We ran r2SCAN meta-GGA on AlTcTi2 (space group Fm-3m) and found that its volume is 15.3 Å³/atom. We ran r2SCAN meta-GGA on barium hexaboride (space group Pm-3m) and found that its volume is 11.2 Å³/atom. Experimentally, it has a volume of 11.11 Å³/atom (diffraction). When InMnTeO6 (space group Pc) is calculated with r²SCAN+U, the volume is 11.6 Å³/atom. When Ce2Sb (space group I4/mmm) is calculated with r2SCAN meta-GGA, the volume is 31.1 Å³/atom. Experimentally, Ce2Sb (I4/mmm) has a volume of 30.65 Å³/atom (293 K, diffraction). When CuNbO3 (space group R3c) is calculated with r²SCAN+U, the volume is 11.2 Å³/atom. When CuNbO3 (C2/m) is measured, the volume is 13.54 Å³/atom (diffraction). We ran r2SCAN meta-GGA on pucherite (BVO) and found that its volume is 13.3 Å³/atom. Experiment gives it a volume of 13.44 Å³/atom (diffraction). When InScTe3 (space group Pnma) is calculated with r²SCAN+rVV10, the volume is 33.0 Å³/atom. When CrVO4-type indium(III) phosphate is calculated with HSE06 hybrid DFT, the volume is 12.3 Å³/atom. When it is measured, the volume is 11.75 Å³/atom (diffraction). We ran r2SCAN meta-GGA on IrSbS (space group Pca21) and found that its volume is 18.7 Å³/atom. In the lab, it shows a volume of 18.23 Å³/atom (diffraction). When YNaP4O12 (space group C2/c) is calculated with r²SCAN+rVV10, the volume is 12.2 Å³/atom. When yttrium indium oxide (space group P63cm) is calculated with r²SCAN+rVV10, the volume is 13.9 Å³/atom. Measurements on it find a volume of 13.86 Å³/atom (diffraction). When antiperovskite InSc3N (space group Pm-3m) is calculated with r2SCAN meta-GGA, the volume is 17.7 Å³/atom. When it is measured, the volume is 17.60 Å³/atom (diffraction). When Al4Ta2C5 (space group R-3m) is calculated with r2SCAN meta-GGA, the volume is 11.2 Å³/atom. We ran r²SCAN+rVV10 on Sn2GaSb (space group I-42d) and found that its volume is 31.9 Å³/atom. We ran HSE06 hybrid DFT on ZnNaAs (space group Pnma) and found that its volume is 19.6 Å³/atom. We ran r²SCAN+U on VNiO4 (space group C2/c) and found that its volume is 11.2 Å³/atom. When Pt4Y3Ge6 (space group P21/m) is calculated with r2SCAN meta-GGA, the volume is 19.0 Å³/atom. When CuIn2AsTe2 (space group I-4m2) is calculated with r²SCAN+rVV10, the volume is 29.3 Å³/atom. We ran r²SCAN+rVV10 on rock-salt SrSe (space group Fm-3m) and found that its volume is 30.4 Å³/atom. In experiments on it, the volume is 30.23 Å³/atom (diffraction). When BaPd2Zn2 (space group I4/mmm) is calculated with r2SCAN meta-GGA, the volume is 21.2 Å³/atom. When Y3Au4Ga7 (space group Immm) is calculated with r2SCAN meta-GGA, the volume is 19.2 Å³/atom. We ran r2SCAN meta-GGA on Pd2MgCa2 (space group Immm) and found that its volume is 22.6 Å³/atom. When ordered ZrSe1.5S0.5 (space group Pm) is calculated with r²SCAN+rVV10, the volume is 25.0 Å³/atom. We ran r2SCAN meta-GGA on Y2W2C3 (space group C2/m) and found that its volume is 14.8 Å³/atom.